Simulation summary

## monoclinic Sb1 Se6 Tl5 [C2/m, monoclinic]
r2SCAN+rVV10 results
CIELAB lightness: 75
a* value: -1
CIELAB b*: -2
CIELAB chroma C*: 2

## tetragonal C12H16AgBF4N4O2 [P-4, tetragonal]
r2SCAN+rVV10 results
average volume per atom: 10.1 Å³ per atom
expt.: volume = 11.48 Å³/atom (293 K, diffraction)

## UH2I2Cl2 [C2/m]
r2SCAN+rVV10 results
me*: 12.00 mₑ

## tetragonal Hf1 P2 [I4/mcm, tetragonal]
r²SCAN results
interband contribution to ε2 at 0.5 eV: 0.37
interband contribution to ε2 at 0.75 eV: 1.6
interband contribution to ε2 at 1 eV: 6.0
interband contribution to ε2 at 1.25 eV: 9.2
interband contribution to ε2 at 1.5 eV: 9.5
interband contribution to ε2 at 2 eV: 8.8